Simulation summary

HSE06 hybrid DFT predicts that Ti4SnO10 [#136] has a calculated min. direct gap of 3.46 eV.

HSE06+D3 predicts that InSb2S4I [#12] has a calculated min. direct gap of 1.48 eV, a calculated band gap including spin-orbit coupling of 1.07 eV, a crystallographic density Dx of 5.43 g/cm3 and an energy relative to competing phases of 28 meV atom⁻¹.

HSE06 hybrid DFT gives Na2CuF4 [P21/c] a calculated min. direct gap of 4.99 eV, a crystallographic density Dx of 3.55 g/cm3 and an energy relative to competing phases of -18 meV atom⁻¹.

HSE06 hybrid DFT predicts that Ag2ZnSiS4 [Pc] has a calculated min. direct gap of 3.10 eV and a calculated band gap including spin-orbit coupling of 2.99 eV. In experiments on it, the band gap is 3.28 eV (monoclinic, direct) and the optical gap is 3.28 eV.

HSE06 hybrid DFT predicts that In2Te5(II) [#15] has a calculated min. direct gap of 1.58 eV.

HSE06+D3 predicts that CdAsP [#33] has a calculated min. direct gap of 2.35 eV, a calculated band gap including spin-orbit coupling of 2.00 eV, a crystallographic density Dx of 4.94 g/cm3 and an energy relative to competing phases of 40 meV atom⁻¹.

HSE06 hybrid DFT predicts that Mg2Nb2O7 [C2/m] has a calculated min. direct gap of 5.13 eV.

HSE06 hybrid DFT gives In3AlP4 [I-42m] a calculated min. direct gap of 2.00 eV, a calculated band gap including spin-orbit coupling of 1.97 eV, a crystallographic density Dx of 4.24 g/cm3 and an energy relative to competing phases of 5 meV atom⁻¹. In experiments on In3AlP4 (alloy, P63mc), the band gap is 2.05 eV (nanostructure, 300 K, cathodoluminescence).

r2SCAN meta-GGA predicts that Ruddlesden-Popper Sr2TiO4 [I4/mmm] has a calculated min. direct gap of 2.60 eV and a calculated band gap including spin-orbit coupling of 2.42 eV. When it is measured, the band gap is 3.52 eV (powder, 295 K, diffuse reflectance).

HSE06 hybrid DFT gives GaTa3O9 [#51] a calculated min. direct gap of 4.40 eV, a crystallographic density Dx of 7.98 g/cm3 and an energy relative to competing phases of 99 meV atom⁻¹.

HSE06 hybrid DFT gives Ag4Hg3Sn2Se9 [#1] a calculated min. direct gap of 0.79 eV and a calculated band gap including spin-orbit coupling of 0.74 eV.

HSE06 hybrid DFT predicts that B3 AlP has a calculated min. direct gap of 4.17 eV. Experiment gives it a smallest direct gap of 3.6 eV (cubic, 4.2 K, at Γ point).

HSE06 hybrid DFT gives ordered LiBr0.5Cl0.5 [#123] a calculated min. direct gap of 6.86 eV.

HSE06 hybrid DFT predicts that ZnMnCr4S8 [#216] has a calculated min. direct gap of 1.85 eV.

HSE06 hybrid DFT gives ordered Ga0.25Al0.75N [#6] a calculated min. direct gap of 4.93 eV. As measured, Ga0.25Al0.75N (alloy, wurtzite, P63mc) has a band gap of 5.25 eV (film, 300 K, deep-UV photoluminescence).

HSE06 hybrid DFT gives Cu3ScSe3 [#148] a calculated min. direct gap of 1.83 eV and a calculated band gap including spin-orbit coupling of 1.54 eV.

HSE06 hybrid DFT gives BaCaPb [#62] a calculated min. direct gap of 0.64 eV and a calculated band gap including spin-orbit coupling of 0.36 eV.

HSE06 hybrid DFT gives Mg2Si5N8 [#9] a calculated min. direct gap of 4.78 eV, a crystallographic density Dx of 2.98 g/cm3 and an energy relative to competing phases of 52 meV atom⁻¹.

r2SCAN+rVV10 gives CdAlSbS [#29] a calculated min. direct gap of 1.58 eV.

HSE06+D3 gives ThHOCl [R-3m] a calculated min. direct gap of 5.50 eV, a calculated band gap including spin-orbit coupling of 5.23 eV, a crystallographic density Dx of 7.33 g/cm3 and an energy relative to competing phases of -32 meV atom⁻¹.

HSE06 hybrid DFT gives CdGe2O5 [#63] a calculated min. direct gap of 3.61 eV, a calculated band gap including spin-orbit coupling of 3.20 eV, a crystallographic density Dx of 5.96 g/cm3 and an energy relative to competing phases of 116 meV atom⁻¹.

r2SCAN+rVV10 gives K2CdTe2 [#72] a calculated min. direct gap of 2.40 eV.

HSE06 hybrid DFT predicts that KMgBO3 [#198] has a calculated min. direct gap of 6.32 eV, a crystallographic density Dx of 2.54 g/cm3 and an energy relative to competing phases of -4 meV atom⁻¹. Experiment gives it a density of 2.543 g/cm³ (powder, X-ray density, X-ray diffraction).

r2SCANh predicts that B20 RuGe [P213] has a calculated min. direct gap of 0.68 eV, a calculated band gap including spin-orbit coupling of 0.51 eV, a crystallographic density Dx of 10.21 g/cm3 and an energy relative to competing phases of -20 meV atom⁻¹. In the lab, it shows a band gap of 0.15 eV (B20 cubic, ceramic, electrical resistivity).